cubic SrF2 in Fm-3m
functional: r2SCANh
remark: of the electrons alone, at long wavelengths
refraction index: 1.45
optical anisotropy Δn: 0.000
experiment: refractive index 1.438 (at 538 nm)

hexagonal YInO₃ in P6₃cm, no. 185
functional: HSEsol
remark: of the electrons alone, at long wavelengths
refraction index: 1.95
optical anisotropy Δn: 0.0236

lithiophilite (LiMnPO₄), on the r2SCAN+rVV10 structure
functional: HSE06 hybrid DFT
remark: on the structure from r²SCAN+rVV10, of the electrons alone, at long wavelengths
refraction index: 1.68
optical anisotropy Δn: 0.0146
experiment: refractive index 1.668 (at 589 nm, middle principal value), size of the birefringence 0.01 (lithiophilite, single crystal, at 589 nm)

anglesite (PbSO4) in Pnma
functional: HSE06+D3
remark: D3 may have made this false; of the electrons alone, at long wavelengths
refraction index: 1.83
optical anisotropy Δn: 0.0183
experiment: refractive index 1.88 (at 589 nm), size of the birefringence 0.017 (anglesite, single crystal, at 589 nm, natural gem crystal)

wurtzite CdS in P63mc, on the r2SCAN+rVV10 structure
functional: r2SCAN meta-GGA
remark: of the electrons alone, at long wavelengths
refraction index: 2.32
optical anisotropy Δn: 0.0143
experiment: refractive index 2.32, size of the birefringence 0.03 (single crystal)

orthorhombic Sr(N₃)₂ in Fddd, no. 70
functional: B3LYP
remark: of the electrons alone, at long wavelengths
refraction index: 1.64
optical anisotropy Δn: 0.353

monoclinic Nd₂Ti₂O₇ in P2₁, no. 4
functional: PBE0
remark: of the electrons alone, at long wavelengths
refraction index: 2.15
optical anisotropy Δn: 0.0862

orthorhombic YFeO₃
functional: PBEsol+U
remark: of the electrons alone, at long wavelengths, on the crystal relaxed again in that, with a U of 3.5 eV on Fe
refraction index: 2.53
optical anisotropy Δn: 0.0800
experiment: size of the birefringence 0.034 (single crystal, n_a - n_b, light along c, wavelengths 1100-1800 nm; later compensator data somewhat smaller, polarization rotation spectrum)

huanzalaite (MgWO₄)
functional: r2SCANh
remark: of the electrons alone, at long wavelengths
refraction index: 1.99
optical anisotropy Δn: 0.194
experiment: refractive index 1.988 (at 633 nm, least principal value, prism coupler)

aragonite (CaCO₃)
functional: HSE06 hybrid DFT
remark: of the electrons alone, at long wavelengths
refraction index: 1.62
optical anisotropy Δn: 0.147
experiment: refractive index 1.633 (aragonite, single crystal, at 589 nm, mean of principal indices), size of the birefringence 0.155 (aragonite, at 589 nm)

orthorhombic BiMg₂VO₆ in Pnma, no. 62
functional: PBE0
remark: of the electrons alone, at long wavelengths
refraction index: 1.88
optical anisotropy Δn: 0.138

triclinic Ag₆Mo₁₀O₃₃ in P-1, no. 2
functional: RPBE
remark: it relaxed far from the starting structure; of the electrons alone, at long wavelengths
refraction index: 1.83
optical anisotropy Δn: 0.178

trigonal Ba₃NiTa₂O₉ in P-3m1, no. 164
functional: PBE+U
remark: of the electrons alone, at long wavelengths
refraction index: 2.20
optical anisotropy Δn: 0.0193

celestine (SrSO4) in Pnma
functional: revPBE
remark: of the electrons alone, at long wavelengths
refraction index: 1.64
optical anisotropy Δn: 0.00895
experiment: refractive index 1.622 (celestine), size of the birefringence 0.009 (celestine, at 589 nm, gamma minus alpha)

cubic double perovskite Ba₂ZnWO₆
functional: r2SCAN+D3
remark: of the electrons alone, at long wavelengths
refraction index: 2.14
optical anisotropy Δn: 0.000

CuB2O4 in I-42d
functional: DFT-LDA
remark: of the electrons alone, at long wavelengths
refraction index: 2.46
optical anisotropy Δn: 0.335
experiment: refractive index 1.75 (at 589 nm), size of the birefringence 0.0031 (at 800 nm, 293 K, static birefringence at the 1.55 eV probe energy)

rutile SnO₂
functional: revPBE+D3
remark: of the electrons alone, at long wavelengths
refraction index: 2.16
optical anisotropy Δn: 0.0719
experiment: refractive index 2.006 (rutile), size of the birefringence 0.1 (cassiterite, single crystal, at 589 nm)

α-Bi₂O₂(SeO₃) in Aem2, no. 39
functional: DFT (PBEsol)
remark: of the electrons alone, at long wavelengths
refraction index: 2.29
optical anisotropy Δn: 0.136

MgAl₂O₄ spinel in Fd-3m, no. 227
functional: B3LYP
remark: of the electrons alone, at long wavelengths
refraction index: 1.68
optical anisotropy Δn: 0.000
experiment: refractive index 1.72 (mean index)

monoclinic La₂MgTiO₆ in P2₁/c, no. 14
functional: DFT (PBE)
remark: of the electrons alone, at long wavelengths
refraction index: 2.28
optical anisotropy Δn: 0.0352

bixbyite In₂O₃ in Ia-3, no. 206
functional: r2SCANh
remark: of the electrons alone, at long wavelengths
refraction index: 2.02
optical anisotropy Δn: 0.000
experiment: refractive index 1.95 (at 1250 nm)

hexagonal Cs₂W₃O₉(TeO₃) in P6₃, no. 173
functional: r2SCAN0
remark: of the electrons alone, at long wavelengths
refraction index: 1.92
optical anisotropy Δn: 0.126

tetragonal spinel LiZnNbO₄
functional: revPBE+D3
remark: of the electrons alone, at long wavelengths
refraction index: 2.13
optical anisotropy Δn: 0.0538

stibnite Sb₂S₃
functional: RPBE
remark: it relaxed far from the starting structure; of the electrons alone, at long wavelengths
refraction index: 2.65
optical anisotropy Δn: 1.28
experiment: refractive index 4.46 (stibnite, at 589.3 nm, 293 K), size of the birefringence 0.37 (stibnite, single crystal, at 431 nm, difference of two measured principal indices)

paraelectric SbSI, on the r2SCAN+D4 structure
functional: r2SCAN meta-GGA
remark: of the electrons alone, at long wavelengths
refraction index: 2.96
optical anisotropy Δn: 0.971
experiment: SbSI (phase not stated): refractive index 3.8 (greatest principal value)

rocksalt KI
functional: DFT (PBEsol)
remark: of the electrons alone, at long wavelengths
refraction index: 1.72
optical anisotropy Δn: 0.000
experiment: refractive index 1.667 (cubic, at 589 nm)

orthorhombic Ba₂TiGe₂O₈ in Cmm2, no. 35
functional: RPBE
remark: of the electrons alone, at long wavelengths
refraction index: 1.84
optical anisotropy Δn: 0.0492

PbF2 in Fm-3m
functional: revPBE
remark: of the electrons alone, at long wavelengths
refraction index: 1.79
optical anisotropy Δn: 0.000
experiment: refractive index 1.731 (β, high-frequency electronic limit, n infinity)

cubic CaF₂, on the r2SCAN structure
functional: r2SCAN with independent particles and G0W0's gap, at long wavelengths
refraction index: 1.42
optical anisotropy Δn: 0.000
experiment: refractive index 1.431 (at 800 nm); CaF2 (Fm-3m): size of the birefringence 0.0025 (evaporated film, from columnar microstructure, optic axis normal to film)

alpha-Cr₂O₃, on the r2SCAN+U structure
functional: HSE06 hybrid DFT
remark: on the structure from r²SCAN+U, of the electrons alone, at long wavelengths
refraction index: 2.29
optical anisotropy Δn: 0.0420
experiment: refractive index 2.5 (at 671 nm)

cubic ZnS
functional: DFT (PBEsol)
remark: of the electrons alone, at long wavelengths
refraction index: 2.47
optical anisotropy Δn: 0.000
experiment: refractive index 2.35 (cubic, at 633 nm, bulk); ZnS (wurtzite, P63mc): size of the birefringence 0.004 (single crystal, at 1400 nm)

dolomite (CaMg(CO₃)₂)
functional: r2SCANh
remark: of the electrons alone, at long wavelengths
refraction index: 1.61
optical anisotropy Δn: 0.163
experiment: refractive index 1.62 (dolomite, single average value for birefringent mineral powder), size of the birefringence 0.179 (dolomite, single crystal, at 589 nm, maximum birefringence)